First-principles data

CsLiCdTe2 (I-4m2)
functional: DFT-PBEsol
hole eff. mass (directional harmonic avg.): 0.403 m0
Voigt–Reuss–Hill shear modulus: 12.45 GPa
Young's modulus E in the Hill approximation: 31.04 GPa
elastic modulus C11: 45.38 GPa
elastic modulus C12: 8.20 GPa

YCoAl2 (Cmcm, No. 63)
functional: SG4
cell volume per atom: 17.2 Å3/atom

PtNi5 (P4/mmm), on the lattice of CoNi5
functional: HSEsol
remark: doubtful: the cell isn't fully relaxed
calculated energy gap: 0.00 eV

GaAl2P3 (Imm2, No. 44), +2% uniaxial strain parallel to [100]
functional: PET-OMat-S+D3(BJ) (machine-learned potential)
cell volume per atom: 20.4 Å3/atom

HfSi3C4 (R3m, No. 160)
functional: DFT-PBEsol
cell volume per atom: 11.6 Å3/atom

monoclinic Y2O3 (C2/m), +2.25% shear strain between [100] and [010]
functional: DFT-PBEsol
lowest Γ-point phonon frequency excluding acoustic modes (imaginary reported as negative): 89.97 1/cm
ε∞ (isotropic average): 4.412
orientationally averaged refractive index in the long-wavelength limit: 2.101
measured: unstrained Y2O3 (B-type, C2/m): refractive index 1.97 (at 589 nm, only one index listed); unstrained Y2O3 (Ia-3): electronic permittivity 3.64

Ti6CdCu2 (Fmmm, No. 69)
functional: LDA (VWN)
electronic DOS in a window of about ±0.4 eV centered on the Fermi energy: 1.015 states/eV per atom

CaMgLi (I4mm, No. 107)
functional: SCAN
cell volume per atom: 27.3 Å3/atom

Mg4P6N12S (I-43m, No. 217)
functional: DFT-r2SCAN
a-axis lattice constant: 8.285 Å
ρ: 2.822 g/cm³
average distance from each atom to its closest neighbor: 1.742 Å
measured: a = 8.286 Å (diffraction)

Zr2AgAuZn2 (P-6m2), at 5 GPa
functional: r2SCAN+rVV10
electronic DOS in a window of about ±0.2 eV centered on the Fermi energy: 0.512 states/eV per atom

BaLuPd2P2 (P-3m1, No. 164)
functional: DFT (LDA)
calculated energy gap: 0.00 eV

InAl2P3 (Imm2, No. 44)
functional: GFN1-xTB (tight binding)
cell volume per atom: 23.0 Å3/atom